Calculated properties

When Al2 Mg1 O4 (#63) is calculated with r²SCANh, the calculated smallest direct gap is 7.094 eV.
When ScYAuAg (F-43m) is calculated with rSCAN, the density of states within about 0.2 eV of the Fermi level is 0.636 states/eV per atom and the mean Fermi velocity is 4.608 10⁵ m/s.
We ran CHGNet 0.3.0 (machine-learned potential) on Al2 As1 Ga1 P2 (#156) (+2.25% equibiaxial strain in (0001)) and found that its volume is 22.0 Å³/atom.
We ran r²SCAN+rVV10 on Ni2 V1 (#63) and found that its volume is 11.1 Å³/atom. When Ni2 V1 (Immm) is measured, the volume is 11.57 Å³/atom (diffraction).
When ilmenite NaNbO3 is calculated with AM05, the volume is 13.0 Å³/atom. When it is measured, the volume is 12.83 Å³/atom (diffraction).
We ran BEEF-vdW on Mo3 S3 Se2 Te1 (#156) (uniaxial ε_[1-100] = +1.6%, ε⊥ = 0) and found that its energy relative to the unstrained cell is 2.494 meV/atom and its uniaxial stress, positive in tension is 2.436 GPa.
When Hf1 La2 Mg1 O6 (#148) is calculated with HSE06, the calculated band gap is 6.38 eV.
We ran PET-MAD-S 1.6 (machine-learned potential) on Ca1 Sn1 Zn1 (#186) (under 1 GPa pressure) and found that its volume is 23.2 Å³/atom. Experimentally, Ca1 Sn1 Zn1 (P63mc) at ambient pressure has a volume of 23.86 Å³/atom (diffraction).
We ran r2SCAN on LaRhAsF (P4/nmm) and found that its lattice constant a is 4.034 Å, its lattice constant c is 8.739 Å, its density is 7.841 g/cm³ and its mean distance to the nearest neighbour is 2.535 Å.
When Hf1 Mo1 S2 Te2 (#187) is calculated with r²SCAN+rVV10 (remark: without LO-TO splitting), the top optical phonon is 377 cm-1.
When LaScPd2 (P4/mmm) is calculated with BEEF-vdW, the volume is 21.7 Å³/atom.
When Pd5 Se2 Sn1 (#139) (-1.5% equibiaxial strain in (001)) is calculated with optB88-vdW, the density of states within about 0.2 eV of the Fermi level is 0.364 states/eV per atom.